{"formula": "wurtzite ZnO", "sg": "P63mc", "xc": "GGA-PBE", "G_VRH [GPa]": 41.10, "VRH Young's modulus [GPa]": 111.5, "c11 [GPa]": 188.4, "c12 [GPa]": 107.4, "c13 [GPa]": 93.77, "experiment": "shear modulus 46.8 GPa (zincite, single crystal, 298 K), Young's modulus 120 GPa (303 K), C11 207 GPa (300 K), C12 121.1 GPa (single crystal, 300 K), C13 105.1 GPa (single crystal)"}